## ZnSiO3 (Pbca)
r²SCAN results
pressure shift rate of the highest-frequency vibrational mode: 3.5 cm-1/GPa
Grueneisen coefficient of the highest-lying vibrational mode: 0.20
bulk modulus (K): 63 GPa
measured: ZnSiO3 (ilmenite): bulk modulus 216 GPa (K' assumed 4, static compression XRD)

## rhombohedral ZnCoF<sub>6</sub> (R-3, no. 148)
r2SCAN+U results
pressure shift rate of the highest-frequency vibrational mode: 4.7 cm-1/GPa
Grueneisen coefficient of the highest-lying vibrational mode: 0.30
minimum phonon Gruneisen parameter with a low-frequency cutoff of 50 cm-1: -0.09
bulk modulus (K): 40 GPa

## CuInTe2 (I-42d)
r2SCAN+rVV10 results
pressure shift rate of the highest-frequency vibrational mode: 6.3 cm-1/GPa
Grueneisen coefficient of the highest-lying vibrational mode: 1.89
minimum phonon Gruneisen parameter with a low-frequency cutoff of 50 cm-1: -0.5
bulk modulus (K): 52 GPa
measured: bulk modulus 45.4 GPa (chalcopyrite)

## triclinic AgTiF<sub>6</sub> (P-1, no. 2)
r²SCAN results
pressure shift rate of the highest-frequency vibrational mode: 0.8 cm-1/GPa
Grueneisen coefficient of the highest-lying vibrational mode: 0.02
minimum phonon Gruneisen parameter with a low-frequency cutoff of 50 cm-1: -0.8
bulk modulus (K): 18 GPa

## alpha-zinc pyrovanadate
r²SCAN results
pressure shift rate of the highest-frequency vibrational mode: 3.1 cm-1/GPa
Grueneisen coefficient of the highest-lying vibrational mode: 0.16
bulk modulus (K): 52 GPa
measured: bulk modulus 58 GPa (powder, synchrotron XRD under pressure)

## cubic lanthanum trihydride (Fm-3m, no. 225)
r²SCAN results
pressure shift rate of the highest-frequency vibrational mode: 11.9 cm-1/GPa
Grueneisen coefficient of the highest-lying vibrational mode: 1.00
minimum phonon Gruneisen parameter with a low-frequency cutoff of 50 cm-1: 1.0
bulk modulus (K): 81 GPa
measured: bulk modulus 90 GPa

## triclinic BaMnP<sub>2</sub>O<sub>7</sub> (P-1, no. 2)
r2SCAN+U results
pressure shift rate of the highest-frequency vibrational mode: -2.0 cm-1/GPa
Grueneisen coefficient of the highest-lying vibrational mode: -0.09
minimum phonon Gruneisen parameter with a low-frequency cutoff of 50 cm-1: -2.2
bulk modulus (K): 52 GPa

## Y2Zr2O7 (Fd-3m)
r²SCAN results
pressure shift rate of the highest-frequency vibrational mode: 4.4 cm-1/GPa
Grueneisen coefficient of the highest-lying vibrational mode: 1.00
minimum phonon Gruneisen parameter with a low-frequency cutoff of 50 cm-1: -0.8
bulk modulus (K): 177 GPa

## tetragonal Fe<sub>5</sub>Ni<sub>2</sub> (I4/mmm, no. 139)
r²SCAN results
pressure shift rate of the highest-frequency vibrational mode: 2.7 cm-1/GPa
Grueneisen coefficient of the highest-lying vibrational mode: 1.58
minimum phonon Gruneisen parameter with a low-frequency cutoff of 50 cm-1: 1.44
bulk modulus (K): 184 GPa

## hexagonal SrCuSb (P6<sub>3</sub>/mmc, no. 194)
r2SCAN+rVV10 results
pressure shift rate of the highest-frequency vibrational mode: 5.8 cm-1/GPa
Grueneisen coefficient of the highest-lying vibrational mode: 1.65
minimum phonon Gruneisen parameter with a low-frequency cutoff of 50 cm-1: -0.5
bulk modulus (K): 53 GPa

## rhombohedral ZnRhF<sub>6</sub> (R-3, no. 148)
r²SCAN results
pressure shift rate of the highest-frequency vibrational mode: 2.4 cm-1/GPa
Grueneisen coefficient of the highest-lying vibrational mode: 0.14
minimum phonon Gruneisen parameter with a low-frequency cutoff of 50 cm-1: -0.2
bulk modulus (K): 35 GPa

## tetragonal BaCd<sub>2</sub>Ge<sub>2</sub> (I4/mmm, no. 139)
r²SCAN results
pressure shift rate of the highest-frequency vibrational mode: 8.1 cm-1/GPa
Grueneisen coefficient of the highest-lying vibrational mode: 1.96
minimum phonon Gruneisen parameter with a low-frequency cutoff of 50 cm-1: 1.4
bulk modulus (K): 52 GPa

## cubic VAl<sub>10</sub> (Fd-3m, no. 227)
r²SCAN results
pressure shift rate of the highest-frequency vibrational mode: 7.1 cm-1/GPa
Grueneisen coefficient of the highest-lying vibrational mode: 1.55
minimum phonon Gruneisen parameter with a low-frequency cutoff of 50 cm-1: 0.3
bulk modulus (K): 96 GPa

## tetragonal Ag<sub>3</sub>SbSe<sub>4</sub> (I-42m, no. 121)
r2SCAN+rVV10 results
pressure shift rate of the highest-frequency vibrational mode: 4.7 cm-1/GPa
Grueneisen coefficient of the highest-lying vibrational mode: 1.07
minimum phonon Gruneisen parameter with a low-frequency cutoff of 50 cm-1: -0.2
bulk modulus (K): 52 GPa

## hexagonal La<sub>5</sub>Sn<sub>3</sub> (P6<sub>3</sub>/mcm, no. 193)
r²SCAN results
pressure shift rate of the highest-frequency vibrational mode: 3.9 cm-1/GPa
Grueneisen coefficient of the highest-lying vibrational mode: 1.30
minimum phonon Gruneisen parameter with a low-frequency cutoff of 50 cm-1: -1.3
bulk modulus (K): 47 GPa

## CuAu-I ordered InGaAs<sub>2</sub> (P-4m2, no. 115)
r2SCAN+rVV10 results
pressure shift rate of the highest-frequency vibrational mode: 4.3 cm-1/GPa
Grueneisen coefficient of the highest-lying vibrational mode: 1.17
minimum phonon Gruneisen parameter with a low-frequency cutoff of 50 cm-1: -1.6
bulk modulus (K): 66 GPa